With PBE, we obtain for Mn2FeNi in P2/m (-0.8% biaxial strain in the (001) plane) (remark: doubtful) a longest distance from Ni to its first shell of neighbours of 2.524 Å and a strain normal to the (001) plane of 0.227 %.
With PBE, we obtain for LiAg3Cl4 in C2/m (+3% biaxial strain in the (001) plane, other dimensions held) an energy relative to the unstrained cell of 6.653 meV/atom and a mean in-plane stress, positive in tension of 2.012 GPa.
In experiments on unstrained GaSe (γ, R3m), the highest zone-centre phonon is 307.4 cm⁻¹ (single crystal, 298 K, A1 mode, Raman scattering). With SevenNet-0+D3(BJ) (machine-learned potential), we obtain for gamma-GaSe in R3m (-2% biaxial strain in the (0001) plane) (remark: without LO-TO splitting) a highest zone-center phonon frequency of 298 cm⁻¹.
With HSE06, we obtain for AsClCuGa in I2_12_12_1, No. 24 (at 8 GPa) a computed band gap of 1.50 eV.
Calculations on AlB5N6 in R32 (+1.6% uniaxial strain along [11-20]) with MACE-MPA-0+D3(BJ) (machine-learned potential) yield a volume of 9.4 Å³ per atom.
Measurements on InN (P63mc) find a band gap of 0.7 eV (approximate). Calculations on wurtzite InN with HSE06 yield a computed band gap of 0.55 eV.
Experiment gives ClCs (Pm-3m) a band gap of 8.2 eV. Calculations on rock salt ClCs in Fm-3m, No. 225 with HSE06 yield a computed smallest direct gap of 6.330 eV.
Calculations on a sheet of PbSnO2 (-0.75% uniaxial strain along a shortest lattice vector) with LDA (remark: doubtful) yield an ionization potential of 5.74 eV.
Experiment gives B2Cr (P6/mmm) a volume of 7.82 Å³/atom (diffraction). With PBEsol, we obtain for AlB2-type B2Cr (remark: not the ground state) a volume of 7.4 Å³ per atom.
Calculations on GeSi3C6 in Cm (+2% biaxial strain in the (001) plane, other dimensions held) with PBE yield a density of states within about 0.2 eV of the Fermi level of 0.162 states/eV per atom, an energy relative to the unstrained cell of 10.32 meV/atom and a mean in-plane stress, positive in tension of 8.346 GPa.
With PBE, we obtain for Mo2NbO10V in P4mm, No. 99 (+1.2% shear strain between [001] and [100]) a density of states within about 0.4 eV of the Fermi level of 0.250 states/eV per atom, a spin polarisation near the Fermi level of -10.10 %, a largest spin moment on one atom of 0.545 μB, an energy relative to the unstrained cell of 0.147 meV/atom and a shear stress of 0.240 GPa.
Calculations on cubic perovskite CsF3Mg (-1.5% uniaxial strain along [111]) with WC yield a hole mass (harmonic mean over directions) of 1.209 m_e.
With SevenNet-0 (machine-learned potential), we obtain for ordered W0.5Mo0.5 in Cmme, No. 67 (-1.6% biaxial strain in the (001) plane) a volume of 16.0 Å³ per atom.
With PET-OMat-S (machine-learned potential), we obtain for ordered Al0.25In0.75P in P-43m, No. 215 a volume of 24.9 Å³ per atom.
In the lab, unstrained Ti2O (anti-CdI2 type, P-3m1) shows a = 2.959 Å (298 K). In the lab, unstrained Ti2O (hexagonal, P-3m1) shows a density of 5 g/cm³ (X-ray density). Calculations on anti-CdI2-type Ti2O in P-3m1 (+1.5% biaxial strain in the (0001) plane) with PBEsol yield a lattice constant a of 2.998 Å, a lattice constant c of 4.678 Å, a density of 5.097 g/cm³, a mean distance to the nearest neighbour of 2.116 Å, a shortest distance from Ti to its first shell of neighbours of 2.116 Å and a longest distance from Ti to its first shell of neighbours of 2.116 Å.
Calculations on MnS in P63/mmc with PBE (remark: not the ground state) yield a net magnetic moment of 2.10 μB per atom.
With GFN1-xTB (tight binding), we obtain for AlB3N4 in Imm2 (at 6 GPa) (remark: doubtful: the gap is so narrow that the bands may be inverted) a hole mass (harmonic mean over directions) of 1.292 m_e.
With PBEsol, we obtain for ordered Mg0.25Zn0.75S in P3m1, No. 156 a volume of 20.0 Å³ per atom.
With LDA (VWN), we obtain for MoTe4Zr in P-6m2, No. 187 a density of states within about 0.2 eV of the Fermi level of 0.345 states/eV per atom.
With SevenNet-l3i5 (machine-learned potential), we obtain for As2Ba2O5 in P2_1/c, No. 14 a shear modulus (Hill average) of 19.36 GPa, a Young's modulus (Hill average) of 49.37 GPa, a Poisson's ratio (Hill average) of 0.275, a longitudinal speed of sound in a polycrystal of 3.541 km/s, a transverse speed of sound in a polycrystal of 1.972 km/s and an elastic Debye temperature of 246.3 K.
With LDA, we obtain for Al4N3P in P-6m2, No. 187 (remark: doubtful: it relaxed to a cell whose proportions differ from the given one's by over 8%) a formation energy of -0.36 eV per atom.
Calculations on AgTa2 in P-3m1, No. 164 with MACE-MPA-0 (machine-learned potential) yield a lowest optical phonon at the zone centre (negative if imaginary) of 44.40 cm⁻¹.
Calculations on Co5Ge2Pb2Pd3 in Pmm2, No. 25 (at 4.5 GPa) with r2SCAN yield a density of states within about 0.4 eV of the Fermi level of 0.600 states/eV per atom, a spin polarisation near the Fermi level of -40.43 % and a largest spin moment on one atom of 1.671 μB.
With PET-MAD-S 1.6 (machine-learned potential), we obtain for GaAlSb2 in P3m1 (+1.5% uniaxial strain along [11-20]) an energy relative to the unstrained cell of 1.662 meV/atom and a uniaxial stress, positive in tension of 1.216 GPa.